We ran r2SCAN+rVV10 on rhombohedral Na4CdAs2 [R-3m] (remark: without LO-TO splitting) and found that its maximum zone-center phonon frequency (no LO-TO splitting) is 263 cm-1.
When rhombohedral K3Cu3P2 [R-3m] is calculated with r2SCAN+rVV10 (remark: without LO-TO splitting), the maximum zone-center phonon frequency (no LO-TO splitting) is 376 cm-1.
When monoclinic Na5Li4Ta3S12 [P2/c] is calculated with r2SCAN (remark: without LO-TO splitting), the maximum zone-center phonon frequency (no LO-TO splitting) is 411 cm-1.
We ran r2SCAN on monoclinic Na5AgGe2S7 [C2/c] (remark: without LO-TO splitting) and found that its maximum zone-center phonon frequency (no LO-TO splitting) is 416 cm-1.
Experiment gives SrTiO3 (cubic perovskite, Pm-3m) a highest zone-centre phonon of 546.1 cm⁻¹ (single crystal, 300 K, FTIR reflectivity). We ran r2SCAN on tetragonal strontium titanate (remark: without LO-TO splitting) and found that its maximum zone-center phonon frequency (no LO-TO splitting) is 835 cm-1.
As measured, HfS2 (1T, P-3m1) has a highest zone-centre phonon of 337.4 cm⁻¹ (single crystal, 300 K, Raman scattering). When tetragonal HfS2 (hafnium disulfide) [I41/amd] is calculated with r2SCAN+rVV10 (remark: without LO-TO splitting), the maximum zone-center phonon frequency (no LO-TO splitting) is 345 cm-1.
When orthorhombic RbLiHfSe3 [Cmcm] is calculated with r2SCAN (remark: without LO-TO splitting), the maximum zone-center phonon frequency (no LO-TO splitting) is 455 cm-1.
When Na7(HPO4)2(PO4) [Pmn21] is calculated with r2SCAN (remark: without LO-TO splitting), the maximum zone-center phonon frequency (no LO-TO splitting) is 3257 cm-1.
We ran r2SCAN on defect chalcopyrite HgAl2Se4 (remark: without LO-TO splitting) and found that its maximum zone-center phonon frequency (no LO-TO splitting) is 374 cm-1.
When tetragonal CaPbTe2 [P4/mmm] is calculated with r2SCAN+rVV10 (remark: without LO-TO splitting), the maximum zone-center phonon frequency (no LO-TO splitting) is 156 cm-1.
When tetragonal Mg2TaCu3P4 [P-42m] is calculated with LDA (remark: without LO-TO splitting), the maximum zone-center phonon frequency (no LO-TO splitting) is 409 cm-1.
We ran r2SCAN+rVV10 on orthorhombic Cs2Na2ZrTe4 [C222] (remark: without LO-TO splitting) and found that its maximum zone-center phonon frequency (no LO-TO splitting) is 248 cm-1.
We ran r2SCAN on trigonal PbAs2O6 [P-31m] (remark: without LO-TO splitting) and found that its maximum zone-center phonon frequency (no LO-TO splitting) is 743 cm-1.
When orthorhombic AgSbS2 (silver antimony sulfide) [Cmc21] is calculated with r2SCAN+rVV10 (remark: without LO-TO splitting), the maximum zone-center phonon frequency (no LO-TO splitting) is 314 cm-1.
When alpha-hafnium nitride iodide is calculated with r2SCAN+D4 (remark: without LO-TO splitting), the maximum zone-center phonon frequency (no LO-TO splitting) is 669 cm-1.
When monoclinic Ge2P2S6 [P21/c] is calculated with r2SCAN+D4 (remark: without LO-TO splitting), the maximum zone-center phonon frequency (no LO-TO splitting) is 603 cm-1.
When monoclinic Ca13Mg8Te7O42 [Cm] is calculated with r2SCAN (remark: without LO-TO splitting), the maximum zone-center phonon frequency (no LO-TO splitting) is 786 cm-1.
We ran r2SCAN+D4 on monoclinic GaMoO4 [C2/m] (remark: without LO-TO splitting) and found that its maximum zone-center phonon frequency (no LO-TO splitting) is 854 cm-1.
We ran r2SCAN on rhombohedral K2Ca(TeO3)2 [R-3m] (remark: without LO-TO splitting) and found that its maximum zone-center phonon frequency (no LO-TO splitting) is 774 cm-1.
We ran r2SCAN on cubic Ag3(SeO4)Cl [P-43m] (remark: without LO-TO splitting) and found that its maximum zone-center phonon frequency (no LO-TO splitting) is 806 cm-1.
When Sr2LuNbO6 double perovskite is calculated with r2SCAN (remark: without LO-TO splitting), the maximum zone-center phonon frequency (no LO-TO splitting) is 792 cm-1.
As measured, WS2 (P63/mmc) has a highest zone-centre phonon of 438.3 cm⁻¹ (powder, 300 K, infrared reflectance). When 2H-tungsten disulfide is calculated with r2SCAN+rVV10 (remark: without LO-TO splitting), the maximum zone-center phonon frequency (no LO-TO splitting) is 442 cm-1.
We ran r2SCAN on half-Heusler HfPtSn (remark: without LO-TO splitting) and found that its maximum zone-center phonon frequency (no LO-TO splitting) is 171 cm-1.
We ran r2SCAN on Tb3AuSnS7 [P63] (remark: without LO-TO splitting) and found that its maximum zone-center phonon frequency (no LO-TO splitting) is 391 cm-1.
We ran r2SCAN on triclinic Li6Zr4S11 [P-1] (remark: without LO-TO splitting) and found that its maximum zone-center phonon frequency (no LO-TO splitting) is 399 cm-1.
When hexagonal ZrBr2 (zirconium dibromide) [P63/mmc] is calculated with r2SCAN+rVV10 (remark: without LO-TO splitting), the maximum zone-center phonon frequency (no LO-TO splitting) is 276 cm-1.
When MgS (Fm-3m) is measured, the highest zone-centre phonon is 240 cm⁻¹ (infrared spectroscopy). We ran r2SCAN on B4 magnesium sulfide (remark: without LO-TO splitting) and found that its maximum zone-center phonon frequency (no LO-TO splitting) is 339 cm-1.
We ran PBEsol on rhombohedral K2TaNbO6 [R3m] (remark: without LO-TO splitting) and found that its maximum zone-center phonon frequency (no LO-TO splitting) is 901 cm-1.
When orthorhombic RbSrVO4 [Cmcm] is calculated with r2SCAN (remark: without LO-TO splitting), the maximum zone-center phonon frequency (no LO-TO splitting) is 885 cm-1.
We ran r2SCAN on monoclinic LiCdInO3 [C2/c] (remark: without LO-TO splitting) and found that its maximum zone-center phonon frequency (no LO-TO splitting) is 538 cm-1.
When rhombohedral bismuth triiodide is calculated with r2SCAN+rVV10 (remark: without LO-TO splitting), the maximum zone-center phonon frequency (no LO-TO splitting) is 138 cm-1.
When Li2CN2 (I4/mmm) is measured, the highest zone-centre phonon is 2035 cm⁻¹ (powder, diffuse-reflectance FTIR). When tetragonal Li2CN2 (lithium cyanamide) [I4/mmm] is calculated with r2SCAN+D4 (remark: without LO-TO splitting), the maximum zone-center phonon frequency (no LO-TO splitting) is 2063 cm-1.